How well do first-principles methods describe PbC4N6 (Pnma)?

Volume: calculated: DFT-r2SCAN 14.84 Å³/atom | expt.: 14.69 Å³/atom (293 K, diffraction)